Simulation summary

Crystal; Space group; System; experiment; Theory; Remark; Average volume per atom [Å3/atom]
Au2P3; No. 12; -; volume = 18.77 Å³/atom (diffraction); SevenNet-0 (machine-learned potential); -; 19.6
SrAl2ZrO6; I-42m; -; -; GGA-PBEsol; -; 10.2
FePt3; No. 123; under biaxial strain of +1% in the (001) plane; unstrained FePt3 (Pm-3m): volume = 14.42 Å³/atom (diffraction); GGA-PBEsol; -; 14.4
HfSnGe2O8; No. 82; uniaxial strain ε = -1.6% along [001]; -; GGA-PBEsol; -; 10.2
ordered GeS0.5Se0.5; No. 31; -; -; rev-vdW-DF2; -; 22.2
HgZn4S5; R3m; -; -; GGA-PBEsol; -; 20.4
ordered Sn0.25Ge0.375Si0.375; No. 160; -; -; PET-OMat-S (machine-learned potential); -; 25.4
antifluorite dimagnesium silicide; -; -; volume = 21.22 Å³/atom (diffraction); PET-OMAD-S (machine-learned potential); -; 21.1
SnZnSe2; No. 166; -; -; r²SCAN; -; 22.8
ZrPtSi4; No. 38; -; -; PET-MAD-S 1.6 (machine-learned potential); doubtful: it relaxed to a cell whose proportions differ from the given one's by over 8%; 15.3
AgCu3Se2; No. 166; -; -; r²SCAN; -; 16.9
CuIn2Te4; No. 82; -; -; MACE-MPA-0 (machine-learned potential); -; 33.8